KCuFeSe2 (I-4m2); r2SCAN; computed minimum direct band gap 0.51 eV
NaBiO2 (C2/c); r2SCAN; lightest principal electron mass 0.28 mₑ; largest principal value of the conduction-band effective mass tensor 0.82 mₑ; DOS effective mass of electrons m_de 0.45 mₑ; vertical energy gap from the conduction band edge to the next band up 1.66 eV; minimum energy separation to the next conduction band for states near the CBM 1.59 eV; energy of the lowest opposite-spin conduction state above the conduction band minimum 0.00 eV
RbPaS3 (I4/mcm); r²SCAN+rVV10; cell volume per atom 28.4 Å3/atom
cubic PtIn (No. 198); r2SCAN; ρ 14.32 g/cm³; energy above the convex hull of competing phases 98 meV atom⁻¹; cohesive energy per atom 4.57 eV per atom; D(E_F) 0.28 per eV per atom
hexagonal ScBe₂ (No. 191); PBE; ρ 2.53 g/cm³; energy above the convex hull of competing phases 110 meV atom⁻¹; cohesive energy per atom 3.90 eV per atom; D(E_F) 0.55 per eV per atom
NaCa2HSiO4 (P21); r2SCAN; cell volume per atom 14.2 Å3/atom
W2CoNiSi2 (Ama2); r2SCAN; bulk modulus K 292 GPa
trigonal Li₂ZrF₆; PBE; rigidity modulus 33.2 GPa; Young's modulus 83 GPa
orthorhombic MnCo₄P (No. 31); r2SCAN; formation energy -0.16 eV per atom
orthorhombic Sr₂FeAlO₅ (No. 46); r²SCAN+U; cell volume per atom 13.1 Å3/atom
orthorhombic ScRhB₄ (No. 65); PBE; bulk modulus K 227 GPa
CdMoO3(SeO3) (P21); r²SCAN+rVV10; ρ 5.24 g/cm³; energy above the convex hull of competing phases 41 meV atom⁻¹; cohesive energy per atom 4.55 eV per atom
rhombohedral K₄Au₃I (No. 166); r2SCAN; cell volume per atom 32.9 Å3/atom
triclinic LiMo₃Se₃Br (No. 2), treated as non-magnetic; r2SCAN; computed minimum direct band gap 1.53 eV
monoclinic CaMnSi₂O₆ (No. 15); r2SCAN; total magnetic moment per atom 0.00 Bohr magnetons per atom
CrN (P63mc); PBE; computed E_g 0.00 eV
cubic antiperovskite Sr₃SbN; DD-RSH-CAM with spin-orbit coupling; computed E_g 0.99 eV [lab value: band gap 1.15 eV (powder, diffuse reflectance)]
tetragonal Mn₄Ni₄SnAs₃ (No. 121), double counting: fixed, kelvin: 600; PBEsol+DMFT at 600 K with a fixed double counting; magnetic-ion share of the DMFT DOS at the gap edge where that share is smaller (0 if gapless or if a wide band sets the gap) 0.0 %
NdS (Fm-3m); PBE; formation energy -2.03 eV per atom [lab value: formation enthalpy -111 kcal/mol (298 K)]
ThFe2P2 (I4/mmm); r2SCAN; maximum magnetic moment on an individual atom 0.91 μB; magnetic polarization J 0.00 T; magnitude of the spin polarisation P at the Fermi energy 0.0 %; ferromagnetic stabilization energy relative to the lowest competing magnetic order -154 meV per magnetic atom
perovskite KUO₃; r2SCAN; bulk modulus K 145 GPa
orthorhombic Cd₃MnTe₄ (No. 31); HSE06; cell volume per atom 34.5 Å3/atom
AgF2 (I4/mcm); r2SCAN; ρ 5.84 g/cm³; energy above the convex hull of competing phases 23 meV atom⁻¹; cohesive energy per atom 2.85 eV per atom [lab value: AgF2 (Pbca): density 5.942 g/cm³ (293 K)]
monoclinic CsLaCu₂Se₄ (No. 7); r²SCAN+rVV10; formation energy -1.08 eV per atom
Cs2ZrF6 (P-3m1); r2SCAN; cell volume per atom 19.6 Å3/atom [lab value: volume 19.81 Å³/atom (diffraction)]
OsO2F (P212121); r²SCAN+rVV10; formation energy -1.36 eV per atom
orthorhombic YScSi₃ (No. 63); r2SCAN; formation energy -0.70 eV per atom
CuMgNi3O5 (C2); r2SCAN; total magnetic moment per atom 0.00 Bohr magnetons per atom
β-Ta₂N, treated as non-magnetic; PBE; bulk modulus K 284 GPa [lab value: Ta2N (phase not stated): bulk modulus 360 GPa]
trigonal TlScMo₂O₈ (No. 164); r2SCAN; cell volume per atom 18.1 Å3/atom
orthorhombic CsMgAlF₆ (No. 74); r2SCAN; total magnetic moment per atom 0.00 Bohr magnetons per atom
monoclinic Nb₃N₅ (No. 12); r2SCAN; ρ 5.58 g/cm³; energy above the convex hull of competing phases 70 meV atom⁻¹; cohesive energy per atom 6.41 eV per atom